With PBEsol+D3, we obtain for the (110) surface of zinc-blende GaN [F-43m] (11.1 Å film) a calculated smallest valence-to-conduction band gap at the same k-point of 1.666 eV. When bulk GaN (cubic, F-43m) is measured, the band gap is 3.3 eV.
With WC, we obtain for chalcopyrite copper thiogallate [I4̄2d] a calculated smallest valence-to-conduction band gap at the same k-point of 0.787 eV. When it is measured, the band gap is 2.43 eV (chalcopyrite, direct).
With GLLB-SC, we obtain for a sheet of Ga₄TeSe₂S [P2/m] (2 ML) a calculated smallest valence-to-conduction band gap at the same k-point of 2.285 eV.
Calculations on a thortveitite-type magnesium diarsenate(110) slab (thickness t = 5.2 Å) with PBE+D3(BJ) yield a calculated smallest valence-to-conduction band gap at the same k-point of 2.982 eV.
With HSE06, we obtain for the (001) surface of wolframite-type ScNbO4 [P2/c] (7.6 Å film) a calculated smallest valence-to-conduction band gap at the same k-point of 4.274 eV. As measured, bulk ScNbO4 (monoclinic wolframite-type, P2/c) has a band gap of 4.8 eV (powder, UV-vis diffuse reflectance).
With r2SCAN, we obtain for a sheet of CdI2-type hafnium(IV) sulfide (2 ML) a calculated smallest valence-to-conduction band gap at the same k-point of 2.354 eV.
Calculations on a LiGaGe-type lithium zinc antimonide(101̄0) slab (thickness t = 11.6 Å) with SCAN yield a calculated smallest valence-to-conduction band gap at the same k-point of 0.670 eV.
Calculations on a lanthanum lutetium oxide(100) slab [P2₁/m] (thickness t = 11.9 Å) with TPSS yield a calculated smallest valence-to-conduction band gap at the same k-point of 3.538 eV. In experiments on bulk LaLuO3 (perovskite, Pnma), the optical gap is 5.6 eV.
Calculations on the (110) surface of chalcopyrite CdGeAs2 [I-42d] (4.2 Å film) with MS2 yield a calculated smallest valence-to-conduction band gap at the same k-point of 1.129 eV. Experiment gives bulk CdGeAs2 (chalcopyrite, I-42d) a band gap of 0.55 eV.
Calculations on a PtSnS(001) slab [P2₁3] (thickness t = 12.2 Å) with HSE06 yield a calculated smallest valence-to-conduction band gap at the same k-point of 0.487 eV.
With PBE, we obtain for a GaAlB₂N₄(010) slab [Cm] (thickness t = 7.1 Å) a calculated smallest valence-to-conduction band gap at the same k-point of 2.127 eV.
With PBE0@PBE, we obtain for β-indium(II) selenide [P6₃/mmc] a calculated smallest valence-to-conduction band gap at the same k-point of 1.651 eV. In experiments on InSe (P63/mmc), the band gap is 1.34 eV (as the energy of the lowest free exciton, at 17 K, by optical absorption, on a single crystal).
With HSE06@PBE, we obtain for a zinc blende beryllium telluride(110) slab (thickness t = 13.9 Å) a calculated smallest valence-to-conduction band gap at the same k-point of 2.817 eV. Experimentally, bulk BeTe (F-43m) has a smallest direct gap of 4.1 eV (298 K).
With PBE, we obtain for an InAlNSb(112̄0) slab [R3m] (thickness t = 7.9 Å) (remark: doubtful: the gap is so narrow that the bands may be crossed or inverted) a calculated smallest valence-to-conduction band gap at the same k-point of 0.185 eV.
With HSE06@PBE, we obtain for a GaAlAsSb(010) slab [Cm] (thickness t = 6.3 Å) a calculated smallest valence-to-conduction band gap at the same k-point of 1.222 eV.
Calculations on an aluminium monoxycarbide(112̄0) slab [P6̄m2] (thickness t = 6.9 Å) with HSE06@PBE yield a calculated smallest valence-to-conduction band gap at the same k-point of 3.509 eV.
Calculations on a sheet of Ga₆SeS₅ [Cm] (layer count 1) with PBE0@PBE yield a calculated smallest valence-to-conduction band gap at the same k-point of 4.021 eV.
Calculations on a titanium monosulphide(112̄0) slab [P6̄m2] (thickness t = 6.4 Å) with r2SCAN (remark: doubtful: the gap is so narrow that the bands may be crossed or inverted) yield a calculated smallest valence-to-conduction band gap at the same k-point of 0.288 eV.
Calculations on ZnI₂O₆ [P3] with HSE06@PBE yield a calculated smallest valence-to-conduction band gap at the same k-point of 4.489 eV.
With GLLB-SC, we obtain for the (10-10) surface of wurtzite AlP [P63mc] (16.6 Å film) a calculated smallest valence-to-conduction band gap at the same k-point of 3.288 eV. When bulk AlP (zincblende, F-43m) is measured, the smallest direct gap is 3.58 eV (300 K).
Calculations on the (001) surface of SiGe [Pnma] (6.8 Å film, hydrogen-capped) with HSEsol yield a calculated smallest valence-to-conduction band gap at the same k-point of 1.537 eV.
Calculations on Sc₂TiSiO₇ [Cm] with PBE yield a calculated smallest valence-to-conduction band gap at the same k-point of 4.090 eV.
With HSE06@PBE, we obtain for the (110) surface of zinc-blende InP [F-43m] (12.5 Å film) a calculated smallest valence-to-conduction band gap at the same k-point of 1.780 eV. When bulk InP (cubic, F-43m) is measured, the band gap is 1.34 eV (293 K).
Calculations on InGaSe₂ [P3̄m1] with HSE03 yield a calculated smallest valence-to-conduction band gap at the same k-point of 1.151 eV.
Calculations on a sheet of α-germanium(II) sulfide (2 ML) with HSE06 yield a calculated smallest valence-to-conduction band gap at the same k-point of 2.300 eV. Experiment gives bulk GeS (Pnma) a smallest direct gap of 1.6 eV (single crystal, room-temperature absorption).
With HSE06, we obtain for a perovskite barium zirconium trisulfide(100) slab [Pnma] (thickness t = 10.8 Å) a calculated smallest valence-to-conduction band gap at the same k-point of 1.830 eV. Experimentally, bulk BaZrS3 (Pnma) has a band gap of 1.78 eV (powder, diffuse reflectance).
Calculations on Zn₂SSe [R3m] with TPSS yield a calculated smallest valence-to-conduction band gap at the same k-point of 1.720 eV.
With PBE+D3(BJ), we obtain for the (001) facet of sylvite (muriate of potash) (thickness t = 15.6 Å) a calculated smallest valence-to-conduction band gap at the same k-point of 5.072 eV. As measured, bulk KCl (Fm-3m) has a band gap of 8.7 eV.
Calculations on a (11-20) film of MgZn₄S₅ (slab thickness of about 8 Å, indexed in the ordered cell, S atoms nearest the surface replaced with Se) with PBE yield a calculated smallest valence-to-conduction band gap at the same k-point of 2.435 eV.
With LDA, we obtain for a sheet of HfSnS₄ [C2/m] (layer count 1) a calculated smallest valence-to-conduction band gap at the same k-point of 0.836 eV.
Calculations on A-type lanthanum sesquioxide with LDA yield a calculated smallest valence-to-conduction band gap at the same k-point of 3.810 eV. Experiment gives La2O3 (C-form, Ia-3) an optical gap of 5.6 eV (film, onset of strong absorption, UV absorption edge).
With HSE06@PBE, we obtain for α-germanium(II) selenide a calculated smallest valence-to-conduction band gap at the same k-point of 1.505 eV. Measurements on it find a smallest direct gap of 1.15 eV (single crystal, room-temperature absorption).